Calculated properties

Within r²SCAN+D3(BJ), 2H-TaS$_{2}$ (+1.5% (0001) biaxial strain) is found to have a unit-cell parameter a of 3.370 Å, a lattice constant c of 12.05 Å, a ρ of 6.867 g/cm3, a mean nearest-neighbour (NN) spacing of 2.479 Å, a shortest center-to-vertex distance in the Ta coordination polyhedron of 2.479 Å and a distance from Ta to its farthest first-shell neighbor of 2.479 Å. When unstrained TaS2 (2H, P63/mmc) is measured, a = 3.34 Å. When unstrained TaS2 (hexagonal, P63/mmc) is measured, the density is 6.86 g/cm³.

BaSrAgAuO$_{4}$ (space group P$\bar{1}$) was studied in PBEsol, where its m$_{e}$* equals 0.39 m_e.

SrAg2Sn3 (space group P6/mmm) was studied in PBEsol, where its calculated bandgap equals 0.00 eV.

Within WC, orthorhombic FeS$_{2}$ (4 GPa) is found to have a calculated bandgap of 0.85 eV.

Within HSE06, Ga2PAs (space group P3m1) (remark: without LO-TO splitting) is found to have a highest optical phonon frequency at Γ of 384 cm^-1.

InGaAl₃N₅ (space group Imm2) was studied in PET-OMat-S (machine-learned potential), where its ΔE$_{f}$ equals -0.92 eV atom⁻¹.

Within r2SCAN, PbSnSe$_{2}$ (space group P4/mmm) (-1.6% (001) biaxial strain) (remark: without LO-TO splitting) is found to have a highest optical phonon frequency at Γ of 90 cm^-1.

CaYPt2 (space group Amm2) was studied in r2SCAN, where its ΔE$_{f}$ equals -1.16 eV atom⁻¹.

Ag$_{3}$Pt$_{4}$Zn (space group I4/mmm) was studied in LDA, where its density of states N(E) averaged over approximately E$_{F}$ ± 0.2 eV equals 0.503 states/eV per atom.

MgSnSeO$_{6}$ (space group P312) was studied in DD-RSH-CAM, where its calculated bandgap equals 5.62 eV.

RbAg$_{2}$YCl$_{6}$ (space group R$\bar{3}$) was studied in r²SCAN+SOC, where its m$_{e}$* equals 0.52 m_e.

Pt$_{8}$Pd$_{2}$ZnHg (space group I4/mmm) (cell parameters taken from Pt$_{8}$Ni$_{2}$ZnHg) was studied in PBEsol, where its density of states N(E) averaged over approximately E$_{F}$ ± 0.4 eV equals 1.075 states/eV per atom.

Ag$_{4}$CaSb$_{2}$ (space group R$\bar{3}$m) was studied in HSE12s+SOC, where its atomic volume equals 22.8 Å³ per atom.

Within WC, TiSiC$_{2}$ (space group P$\bar{4}$m2) (+2.4% strain applied along the [100] axis) is found to have a calculated bandgap of 0.48 eV.

Within PET-OMat-S (machine-learned potential), Cd$_{3}$Y$_{6}$Al$_{2}$In (space group Immm) (remark: without LO-TO splitting) is found to have a highest optical phonon frequency at Γ of 222 cm^-1.

Within Stillinger-Weber (force field), zinc-blende CdTe (+3% strain applied along the [001] axis) is found to have an atomic volume of 34.8 Å³ per atom. When unstrained CdTe (F-43m) is measured, the volume is 34.01 Å³/atom (diffraction).